First-principles data

cubic CTa
functional: PBEsol
average volume per atom: 11 Å^3/atom
experiment: volume 11.04 Å³/atom (diffraction)